Task: estimate the r2SCAN+rVV10 result for Pt2Rh3Co2 in C2/m, #12.
Answer: magnetization M 0.96 Bohr magnetons per atom

Q: What does rVV10 give for C8H10N2O6 in P1, #1 (+2.4% uniaxial strain along [100])?
A: The effective mass of electrons is 4.70 m₀.

Q: What does DFT-PBEsol give for a free-standing 2D crystal of Ge2Bi2Se5?
A: The IP is 5.43 eV.

Q: What does PET-OMAD-S (machine-learned potential) give for NaLiTa2S4 in P-3m1?
A: The Voigt–Reuss–Hill shear modulus is 51.83 GPa, the Young's modulus E in the Hill approximation is 128.2 GPa, the C11 is 178.2 GPa, the C12 is 63.43 GPa, the C13 is 35.02 GPa and the C33 is 126.6 GPa.

Q: What does PET-OMAD-S (machine-learned potential) give for Zn2Hg2STe3 in R3m, #160?
A: The C44 is 14.68 GPa, the isotropic Poisson ratio (VRH) is 0.354, the isotropic aggregate V_P is 3.112 km/s, the transverse wave speed c_T in a polycrystalline solid is 1.478 km/s and the elastic-constant Debye temperature T_D is 161.2 K.

Q: What does PET-OMat-S (machine-learned potential) give for PbNa2I4 in P2/m, #10?
A: The volume per atom is 40.8 Å3/atom.

Task: estimate the SOGGA11 result for PtNi5Co4 in Amm2, #38.
Answer: magnetization M 1.00 Bohr magnetons per atom

Q: What does hybrid DFT (HSE06) give for Bi2FeO6 in Pnnm, #58 (at 5 GPa)?
A: The magnetization M is 0.21 Bohr magnetons per atom.

Q: What does PBEsol+SOC give for NiCo3 in P-6m2, #187 (-0.5% biaxial strain in the (0001) plane)?
A: The D(E) averaged from about 0.2 eV below to about 0.2 eV above E_F is 0.982 states/eV per atom, the largest atomic spin magnetic moment is 1.628 μB and the largest single-atom μ_orb (magnitude) is 0.069 μB.

Task: estimate the DFT (r2SCAN) result for SrAl2PbO6 in R32.
Answer: D_calc 6.923 g cm⁻³, average distance from each atom to its closest neighbor 1.982 angstrom, a 5.313 angstrom, c-axis lattice parameter 13.09 angstrom and ⟨d⟩ from the Pb site to its 3 NNs 2.169 angstrom

Q: What does DFT (r2SCAN) give for Nb4CoPtAl6 in P-3m1 (-0.8% biaxial strain in the (0001) plane)?
A: The perpendicular strain ε_⊥ along the (0001) normal is 0.584 %.

Task: estimate the rSCAN result for FeSc2BaO6 in R-3, #148 (remark: doubtful: it includes the strain energy of another functional's geometry).
Answer: formation energy -2.78 eV atom⁻¹

Task: estimate the DFT-PBEsol result for Pd6ScGe2 in P-62m, #189.
Answer: K_0 161 GPa

Task: estimate the PET-OMat-S (machine-learned potential) result for Al2Cu4NbTi in P4/mmm, #123 (+1% biaxial strain in the (001) plane).
Answer: volume per atom 14.0 Å3/atom

Task: estimate the HSE06+D3(BJ) result for Ge2Sn3S6Se4 in P3m1.
Answer: calculated direct gap E_g,dir 1.446 eV

Q: What does DFT (r2SCAN) give for stillwellite-type lead borophosphate (+2.4% biaxial strain in the (10-10) plane, other dimensions held)?
A: The median optical transition energy is 10.22 eV, the elastic strain energy is 8.982 meV per atom and the average in-plane stress (tensile positive) is 5.292 GPa.

Task: estimate the vdW-DF3-opt2 result for Ni2Ru5Si4 in P3m1, #156.
Answer: D(E) averaged from about 0.4 eV below to about 0.4 eV above E_F 0.677 states/eV per atom

Q: What does hybrid DFT (HSE06) give for CaAl2Sb2 in R-3m?
A: The calculated direct gap E_g,dir is 1.196 eV.

Q: What does DFT-PBEsol give for ZrHfMg2N4 in P2/m, #10 (+2% biaxial strain in the (001) plane)?
A: The volume per atom is 11.6 Å3/atom.

Q: What does r2SCAN+D3(BJ) give for SnAl2ZnLa in I4mm, #107?
A: The calculated electronic band gap is 0.00 eV.

Q: What does rVV10 give for MoBr4 (molybdenum tetrabromide) in C2/m, #12?
A: The magnetization M is 0.20 Bohr magnetons per atom.

Q: What does r2SCAN+D3(BJ) give for ReTa3S6Se2 in Imm2, #44 (+3% biaxial strain in the (010) plane, other dimensions held)?
A: The D(E) averaged from about 0.4 eV below to about 0.4 eV above E_F is 0.382 states/eV per atom, the elastic strain energy is 27.77 meV per atom and the average in-plane stress (tensile positive) is 7.150 GPa.

Task: estimate the EAM (force field) result for CuAu3 in Pmmn, #59 (-0.8% biaxial strain in the (001) plane).
Answer: volume per atom 15.2 Å3/atom
When unstrained CuAu3 (Pm-3m) is measured, the volume is 17.07 Å³/atom (diffraction).

Task: estimate the DFT (LDA) result for W2Si in P-31m.
Answer: volume per atom 17.1 Å3/atom